[HSE] InGa7As2Sb6 [#1], neutral vacancy on the Ga sublattice (site 1 of 7), 32-atom cell, μ_i = μ_i(pure element) (remark: doubtful: it includes the strain energy of another functional's geometry): formation energy = 2.96 eV
[optPBE-vdW] PbCuF4 [#12]: mean electron effective mass = 2.01 electron masses
[r²SCAN] Pb4CdSTe4 [#12] (remark: doubtful: the k-points may have missed a band edge, or a crossing of bands): calculated widest gap near the Fermi level = 0.810 eV, calculated gap between filled and empty levels = 0.810 eV
[r²SCAN] RbScTe2 [#160]: lattice constant a = 4.323 Å, lattice constant c = 25.59 Å
[GGA-PBEsol] chalcopyrite CuGaSe2, substitutional Mo impurity at the Ga site, site fraction 1/8: net spin moment of the cell = 1.073 μB, largest spin moment on one atom = 0.781 μB
[r2SCAN+D3(BJ)-ATM] HfRhAs (10-10) surface [#189], film 11.4 angstroms in thickness: surface energy = 2.23 J/m²
[HISS] Y4ZnGa3 [#44]: calculated band gap = 0.00 eV
[HSE12] Y5CS5 (100) surface [#12], film 17.2 angstroms in thickness: density of states within about 0.2 eV of the Fermi level = 0.208 states/eV per atom
[HSE] RbMnSe2 [#119]: largest spin moment on one atom = 4.184 μB
[r2SCAN+D3(BJ)] ScInGa2O6 [Imm2] (remark: doubtful: it includes the strain energy of another functional's geometry): formation energy = -2.49 eV per atom
[GGA-PBEsol] Co2In2SnBi [#8]: density of states within about 0.4 eV of the Fermi level = 0.778 states/eV per atom
[r2SCAN+rVV10] BaTl2S2 [#166], substitutional In impurity at the Tl site, site fraction 1/14: substitution energy = 0.10 eV
[r²SCAN] TiPdZnAl [F-43m], neutral Pd-on-Zn antisite, 32-atom cell: mean outward shift of the defect site's first shell of neighbours = -0.011 Å, largest shift of a host atom = 0.040 Å
[TASK] Li2PdBr6 [P-31m], sheet, 2 layers: electron affinity = 5.85 eV
[HSE] Al2GeO5 [Cmcm], (001) surface, 14.2 Å film: calculated smallest direct gap = 5.401 eV
[PET-OMAD-S (machine-learned potential)] Mo5WGe6Si6 [#38]: bulk modulus = 189 GPa
[r2SCAN+rVV10] TiRuRhAl [F-43m], (110) surface, 8.5 Å film (remark: doubtful: it includes the strain energy of another functional's geometry): surface energy = 2.92 J/m²
[r2SCAN+D4] Al6P2As3Sb [P3m1], Te substituting for As (site 3 of 3), 1 in 12: substitution energy = 1.50 eV
[AM05] Y3Pd2Zn (10-10) surface [#164], film 8.5 angstroms in thickness: work function = 2.44 eV
[r2SCAN+rVV10+SOC] CaPdNi3B [#191], substitutional Al impurity at the B site, site fraction 1/6: density of states within about 0.4 eV of the Fermi level = 0.552 states/eV per atom
[BEEF-vdW] Ta5WPt2 [#115]: formation energy = -0.30 eV per atom
[HSE] M-YTaO4 [#15], substitutional C impurity at the O site (3-fold site), 3.12% C substitution: calculated widest gap near the Fermi level = 2.570 eV, calculated gap between filled and empty levels = 2.570 eV, net spin moment of the cell = 2 μB, largest spin moment on one atom = 1.040 μB [measured: undoped YTaO4 (C2/c): band gap 5.0 eV (transmittance)]
[BEEF-vdW] Rb2LiCdF6 [Fm-3m], Na substituting for Li, 1 in 4 (remark: doubtful: it includes the strain energy of another functional's geometry): substitution energy = 0.25 eV
[BEEF-vdW] ZrSc2Pt3Zn3 [#38]: density of states within about 0.4 eV of the Fermi level = 0.717 states/eV per atom, energy of mixing from ScPtZn and ZrPtZn in the P-62m structure = 3.124 meV/atom